formula  symmetry  system  experiment  theory  remark  result
Zr$_3$HfCN$_3$  Pm-3m, cubic  -  -  r²SCAN  -  mean atomic volume 12 Å^3/atom
SnAuCu  P4/nmm, tetragonal  -  -  BEEF-vdW  -  mean atomic volume 21 Å^3/atom
Cd4SSe3  Pm  -0.8% biaxial strain in the (001) plane  -  Stillinger-Weber (force field)  without LO-TO splitting  highest optical phonon frequency at Γ 357 cm-1
Hg5S4Se  Cm  -  -  r²SCAN  -  average distance from the Hg site to its 4 nearest neighbors 2.589 angstrom
TaNbPd  P4/nmm  -  -  r²SCAN  -  electrical resistivity at 300 K 20 micro-ohm cm
Al$_2$In$_4$N$_5$P  P3m1, trigonal  -  -  PET-MAD-S 1.6 (machine-learned potential)  -  bulk modulus B$_0$ 133 GPa
CdSnO3  P21/m  -2.25% uniaxial strain along [010], other dimensions held  unstrained CdSnO3 (Pnma): optical gap 3.0 eV (at an unstated temperature)  HSE06  -  calculated minimum direct band gap 2.490 eV
rock salt GeSe  Fm-3m, cubic  -  GeSe (Pnma): volume 22.57 Å³/atom (diffraction)  LDA  -  mean atomic volume 21 Å^3/atom
Nb6Pt3CuNi2  C2/m  at 5 GPa  -  PBEsol  -  mean atomic volume 15 Å^3/atom
CuPt$_2$Ta  Pmmm, orthorhombic  -  -  HSE06  -  lowest zone-center optical phonon frequency (negative if imaginary) 104.3 cm-1
In$_4$AsPBi$_2$  I-4, tetragonal  -0.75% biaxial strain in the (001) plane  -  PBEsol  -  lowest zone-center optical phonon frequency (negative if imaginary) 29.32 cm-1
ScPdCu3Ni  R3m  -  -  PBEsol  -  DOS within ~0.4 eV of E$_F$ 0.470 states/eV per atom; VRH shear modulus G 72.99 GPa; Hill-averaged Young's modulus 190.3 GPa; ω$_{max}$(Γ) of the simulation cell 363.2 cm-1; energy of mixing ΔE$_{mix}$ (reference states: ScPdNi$_4$ and ScPdCu$_4$, both in space group F-43m) -12.11 meV per atom; Poisson's ratio from the Hill-averaged bulk and shear moduli 0.304